ScZnTlC2 [P-4m2]; MACE-MPA-0 (machine-learned potential); lowest zone-center optical phonon frequency (negative if imaginary) -58.97 cm-1
orthorhombic In2 N1 P1 [Pmn2_1, orthorhombic]; PET-OMat-S (machine-learned potential); lowest zone-center optical phonon frequency (negative if imaginary) 47.45 cm-1
TiSiO4 [Cmmm], -1.5% biaxial strain in the (010) plane; GGA-PBE; lowest zone-center optical phonon frequency (negative if imaginary) 136.8 cm-1
Nb2CSn MAX phase; GGA-PBEsol; lowest zone-center optical phonon frequency (negative if imaginary) 76.28 cm-1
orthorhombic Bi2 Nb1 Ta1 [Imm2, orthorhombic]; PW91; lowest zone-center optical phonon frequency (negative if imaginary) 77.52 cm-1
Ga2AlNAs2 [I-4m2]; PET-OMAD-S (machine-learned potential); lowest zone-center optical phonon frequency (negative if imaginary) 72.64 cm-1
monoclinic Al2 Ga2 N3 Sb1 [Pm, monoclinic]; PET-OMat-S (machine-learned potential); lowest zone-center optical phonon frequency (negative if imaginary) 81.41 cm-1
zincblende mercury(II) selenide [F-43m, cubic], +2.4% equibiaxial strain in (111); PET-MAD-S 1.6 (machine-learned potential); lowest zone-center optical phonon frequency (negative if imaginary) 99.21 cm-1
PtOS [P3m1]; vdW-DF; lowest zone-center optical phonon frequency (negative if imaginary) 329.9 cm-1
monoclinic Hf1 O4 W1 [P2/c, monoclinic]; MACE-MPA-0 (machine-learned potential) (remark: doubtful: it relaxed to a cell whose proportions differ from the given one's by over 8%); lowest zone-center optical phonon frequency (negative if imaginary) 89.94 cm-1
trigonal tellurium, under uniaxial strain of +3.6% in the [0001] direction, other dimensions fixed; SevenNet-l3i5+D3(BJ) (machine-learned potential) (remark: doubtful: it relaxed to a cell whose proportions differ from the given one's by over 8%); lowest zone-center optical phonon frequency (negative if imaginary) 14.14 cm-1
PbCaZr2O6 [P4/mmm]; LDA; lowest zone-center optical phonon frequency (negative if imaginary) -173.6 cm-1
VSe2 (vanadium(IV) selenide), 2D form; GGA-PBEsol; lowest zone-center optical phonon frequency (negative if imaginary) 144.6 cm-1
rhombohedral Al1 As1 In1 P1 [R3m, rhombohedral], +1% equibiaxial strain in (0001); PET-OMat-S (machine-learned potential); lowest zone-center optical phonon frequency (negative if imaginary) 66.57 cm-1
monoclinic Nb3 Ru5 Ta1 Ti1 [Pm, monoclinic]; SevenNet-l3i5 (machine-learned potential); lowest zone-center optical phonon frequency (negative if imaginary) 28.76 cm-1
trigonal Cd4 S1 Se2 Te1 [P3m1, trigonal]; Stillinger-Weber (force field); lowest zone-center optical phonon frequency (negative if imaginary) 44.76 cm-1
hexagonal C3 Si1 Ta4 [P6_3/mmc, hexagonal]; GGA-PBEsol; lowest zone-center optical phonon frequency (negative if imaginary) 51.65 cm-1
ZnGeN2 [R3m], on the lattice of ZnSiN2; optB88-vdW; lowest zone-center optical phonon frequency (negative if imaginary) 104.3 cm-1
hexagonal Ag2 Ba2 C1 Te1 [P-6m2, hexagonal]; PET-OMAD-S (machine-learned potential); lowest zone-center optical phonon frequency (negative if imaginary) -50.96 cm-1
GaAlN2 [P3m1], -2.4% biaxial strain in the (11-20) plane, other dimensions held; GGA-PBE; lowest zone-center optical phonon frequency (negative if imaginary) 113.7 cm-1; average electronic part of the relative permittivity 5.043; orientationally averaged refractive index in the long-wavelength limit 2.246; vs measured: Al0.5Ga0.5N (alloy, P63mc): electronic permittivity = 4.4 (film, in the basal plane, infrared ellipsometry)
Sn5Ge4C [R3m]; SevenNet-l3i5 (machine-learned potential); lowest zone-center optical phonon frequency (negative if imaginary) 26.18 cm-1
rhombohedral Al2 Co3 Cu3 [R-3m, rhombohedral]; SevenNet-l3i5 (machine-learned potential); lowest zone-center optical phonon frequency (negative if imaginary) 102.0 cm-1
GaAlSb2 [P-4m2]; TPSS; lowest zone-center optical phonon frequency (negative if imaginary) 67.51 cm-1
NiAs-type AuSn; GGA-PBEsol; lowest zone-center optical phonon frequency (negative if imaginary) 53.34 cm-1
Al2NP [R3m], -1.2% biaxial strain in the (0001) plane; vdW-DF-cx; lowest zone-center optical phonon frequency (negative if imaginary) 144.7 cm-1
orthorhombic Ge3 Si5 [Amm2, orthorhombic], under uniaxial strain of -2.4% in the [010] direction, other dimensions fixed; Tersoff (force field); lowest zone-center optical phonon frequency (negative if imaginary) 122.7 cm-1
B2 ZrRu [Pm-3m], +2.4% biaxial strain in the (001) plane; r²SCAN; lowest zone-center optical phonon frequency (negative if imaginary) 170.7 cm-1
trigonal As1 Ga2 P1 [P3m1, trigonal]; GGA-PBEsol; lowest zone-center optical phonon frequency (negative if imaginary) 50.46 cm-1
2H-ScCuO2, +1.6% (0001) biaxial strain, out-of-plane dimension fixed; GGA-PBE; lowest zone-center optical phonon frequency (negative if imaginary) 54.53 cm-1; average electronic part of the relative permittivity 5.794
orthorhombic CaCl2 (calcium dichloride) [Pnnm, orthorhombic], keeping the CaBr2 lattice; GGA-PBEsol; lowest zone-center optical phonon frequency (negative if imaginary) 49.84 cm-1; average electronic part of the relative permittivity 2.664; orientationally averaged refractive index in the long-wavelength limit 1.632; vs measured: unstrained CaCl2 (Pnnm): refractive index = 1.52 (at 589 nm, 298 K)
C15 LaNi2, +1.5% equibiaxial strain in (111); MACE-MPA-0 (machine-learned potential); lowest zone-center optical phonon frequency (negative if imaginary) 87.29 cm-1
chalcopyrite CGSe; GGA-PBEsol; lowest zone-center optical phonon frequency (negative if imaginary) 63.23 cm-1